Simulation summary

Ba3RhH5 (I4/mcm) was studied in r2SCAN, where its average volume per atom equals 18.3 Å^3/atom. CeNi2Sb2 (P4/nmm) was studied in PBE, where its magnetic moment per atom equals 0.00 μ_B/atom. Within r2SCAN, ThFeAl (P$\bar{6}$2m) is found to have a maximum local moment m$_{max}$ of 2.39 μB, a magnetization of 0.00 T, a magnitude of the spin polarization at the Fermi level of 0.0 % and an E(lowest non-FM order) − E(FM) of -92.2 meV per magnetic atom. Within r2SCAN, Ba$_{4}$Cu$_{3}$SbO$_{12}$ (R$\bar{3}$m) is found to have an E$_{form}$ of -1.79 eV/atom. Within r2SCAN+U+rVV10, Co$_{2}$TeO$_{6}$ (P4$_{2}$/mnm) is found to have a spin polarisation of the current along its most favourable direction of 0.0 %, a largest altermagnetic splitting between spin-up and spin-down bands of 0.00 eV and an average altermagnetic spin splitting of 0.000 eV. Zr$_{6}$Ta$_{2}$Mo$_{2}$C$_{9}$ (R$\bar{3}$m) was studied in r2SCAN, where its crystallographic density D$_{x}$ equals 8.45 g/cm³, its signed distance to the hull of all other phases (positive above) equals 29 meV/atom, its cohesive energy equals 7.63 eV/atom and its D(E$_{F}$) equals 0.31 per eV per atom. ordered Ba$_{0.25}$Sr$_{0.75}$O$_{2}$ (Cmmm) was studied in r2SCAN, where its magnetic moment per atom equals 0.00 μ_B/atom. Within HSEsol, cesium hexaiodoplatinate(IV) (Fm$\bar{3}$m) is found to have a theoretical VBM–CBM gap of 1.25 eV. Experiment gives Cs2PtI6 (Fm-3m) an optical gap of 1.3 eV (powder, UV-vis-NIR with integrating sphere). Within r2SCAN, Nd$_{4}$ZnGa$_{3}$ (Im$\bar{3}$m) is found to have an E$_{form}$ of -0.56 eV/atom. SmGa$_{2}$Al$_{2}$ (I4/mmm) was studied in the Hubbard-I limit (on PBEsol, with multiplets scaled to measurement), where its unoccupied 4f level position (E$_{F}$ = 0) equals 0.64 eV and its lanthanide valence in the Hubbard-I approximation equals 3. Cs2CuAlCl6 (C2) was studied in PBE, where its theoretical VBM–CBM gap equals 3.25 eV. Within r2SCAN+U fit to orders, Monte Carlo, Ba$_{2}$NiPoO$_{6}$ (Fm$\bar{3}$m) (transition: Néel) is found to have a T_N from exchange constants fitted to spin-configuration energies of 94 K. sodium dihydrogen orthophosphate (Fdd2) was studied in r2SCAN, where its crystallographic density D$_{x}$ equals 2.52 g/cm³, its signed distance to the hull of all other phases (positive above) equals 6 meV/atom and its cohesive energy equals 4.48 eV/atom. Experiment gives NaH2PO4 (P21/c) a density of 2.36 g/cm³. CrB-type NbB (Cmcm) was studied in r2SCAN, where its average volume per atom equals 11.4 Å^3/atom. As measured, NbB (Cmcm) has a volume of 11.39 Å³/atom (diffraction). ScZrPd$_{2}$ (Fm$\bar{3}$m) was studied in r2SCAN, where its average volume per atom equals 18.3 Å^3/atom. Within r2SCAN+rVV10, K$_{3}$BCl$_{6}$ (C2/m) is found to have a theoretical minimum direct band gap of 3.33 eV. Ba2MnTcO6 (P-6m2) was studied in r2SCAN+U, where its E$_{form}$ equals -2.47 eV/atom. HgPdCl$_{4}$ (P$\bar{4}$2$_{1}$m) was studied in r2SCAN+rVV10, where its E$_{form}$ equals -0.72 eV/atom. Within HSE06, MgTiIrGa (F$\bar{4}$3m) is found to have a theoretical VBM–CBM gap of 1.64 eV. Within HSE06, Be3H4ClF (P1) is found to have a theoretical minimum direct band gap of 6.99 eV and a crystallographic density D$_{x}$ of 1.26 g/cm³. PbCo(TeO3)2 (P21) was studied in r2SCAN+U, where its maximum local moment m$_{max}$ equals 2.57 μB, its magnetization equals 0.00 T and its E(lowest non-FM order) − E(FM) equals -5.7 meV per magnetic atom. Cs6PtTe2 (Immm) was studied in PBE, where its average volume per atom equals 55.9 Å^3/atom. SrSiOS$_{2}$ (P2$_{1}$) was studied in HSE06, where its theoretical minimum direct band gap equals 5.47 eV. Within PBE, rutile palladium(IV) oxide is found to have a crystallographic density D$_{x}$ of 6.91 g/cm³, a signed distance to the hull of all other phases (positive above) of 72 meV/atom, a cohesive energy of 3.61 eV/atom and a D(E$_{F}$) of 0.90 per eV per atom. Experimentally, it has a density of 7.44 g/cm³ (rutile, powder, pycnometric). Within r2SCAN, Fe4BeSi4 (I4mm) (remark: the magnetic order is undecided) is found to have a maximum local moment m$_{max}$ of 0.25 μB, a magnetization of 0.00 T, a magnitude of the spin polarization at the Fermi level of 0.0 % and an E(lowest non-FM order) − E(FM) of -1 meV per magnetic atom. NaNiInF6 (P-31c) was studied in r2SCAN+U, where its average volume per atom equals 13.4 Å^3/atom. Within r2SCAN+U, RuVO$_{5}$ (P4/n) is found to have an average volume per atom of 11.7 Å^3/atom. Within PBE, L21 ScNi$_{2}$Ga is found to have a magnetic moment per atom of 0.00 μ_B/atom. Within PBEsol, Ra$_{2}$AcNbO$_{6}$ (C2/m) is found to have an average volume per atom of 16.9 Å^3/atom. sodium zinc orthosilicate (Pc) was studied in PBE, where its crystallographic density D$_{x}$ equals 3.25 g/cm³, its signed distance to the hull of all other phases (positive above) equals -20 meV/atom and its cohesive energy equals 4.67 eV/atom. When it is measured, the density is 3.4 g/cm³ (single crystal). Within r2SCAN, magnesium chromite (Fd$\bar{3}$m) is found to have a maximum local moment m$_{max}$ of 2.41 μB, a magnetization of 0.00 T and an E(lowest non-FM order) − E(FM) of -38 meV per magnetic atom. In the lab, it shows an ordered moment of 2.2 μB (spinel, for Cr). CsNaCuS3 (C2/m) was studied in r2SCAN, where its average volume per atom equals 22.9 Å^3/atom.